Calculated properties

According to DFT (PBEsol), LiC2HO2 (#2) (remark: without LO-TO splitting) has a highest-frequency Γ mode without LO–TO splitting of 3086 cm^-1.
At the MACE-MPA-0 (machine-learned potential) level, LiScTe2 (#164) (remark: without LO-TO splitting) shows a highest-frequency Γ mode without LO–TO splitting of 287 cm^-1.
According to DFT-LDA, hcp Ag (P63/mmc) (+1% biaxial strain in the (11-20) plane) (remark: without LO-TO splitting) has a highest-frequency Γ mode without LO–TO splitting of 192 cm^-1.
At the HSE12 level, Sr2PdCuN (#123) (remark: without LO-TO splitting) shows a highest-frequency Γ mode without LO–TO splitting of 613 cm^-1.
At the DFT (PBEsol) level, AgInGa (#46) (remark: without LO-TO splitting) shows a highest-frequency Γ mode without LO–TO splitting of 205 cm^-1.
At the DFT (PBEsol) level, ordered Sr2Sb0.5As0.5 (#63) (remark: without LO-TO splitting) shows a highest-frequency Γ mode without LO–TO splitting of 160 cm^-1.
According to DFT (PBEsol), hexagonal BaBr2 (#189) (uniaxial [1-100] strain of -1.5%) (remark: without LO-TO splitting) has a highest-frequency Γ mode without LO–TO splitting of 142 cm^-1.
At the PET-OMat-S (machine-learned potential) level, AgCdInS3 (#8) (remark: without LO-TO splitting) shows a highest-frequency Γ mode without LO–TO splitting of 315 cm^-1.
At the r2SCAN+rVV10 level, Cd3GeI8 (R-3m) (+1% biaxial strain in the (0001) plane) (remark: without LO-TO splitting) shows a highest-frequency Γ mode without LO–TO splitting of 150 cm^-1.
At the DFT-LDA level, Nb3W (Fm-3m) (remark: without LO-TO splitting) shows a highest-frequency Γ mode without LO–TO splitting of 242 cm^-1.
According to r2SCAN meta-GGA, InGa2P3 (#25) (remark: without LO-TO splitting) has a highest-frequency Γ mode without LO–TO splitting of 379 cm^-1.
According to DFT (PBEsol), Pt2Zn2Ge (#164) (remark: without LO-TO splitting) has a highest-frequency Γ mode without LO–TO splitting of 218 cm^-1.
At the PET-OMat-S (machine-learned potential) level, AlB2-type ScB2 (+0.8% (0001) biaxial strain) (remark: without LO-TO splitting) shows a highest-frequency Γ mode without LO–TO splitting of 737 cm^-1.
According to DFT (PBEsol), GaAl3BAs5 (#160) (+1.5% biaxial strain parallel to (0001), zero out-of-plane strain) (remark: without LO-TO splitting) has a highest-frequency Γ mode without LO–TO splitting of 614 cm^-1.
At the r2SCAN meta-GGA level, 2H-SiC (#186) (uniaxial [11-20] strain of -0.5%) (remark: without LO-TO splitting) shows a highest-frequency Γ mode without LO–TO splitting of 850 cm^-1. Measurements on unstrained SiC (3-layer polytype, F-43m) find a highest zone-centre phonon of 795 cm⁻¹ (Raman).
According to HISS, Hg3Ag (#65) (remark: without LO-TO splitting) has a highest-frequency Γ mode without LO–TO splitting of 123 cm^-1.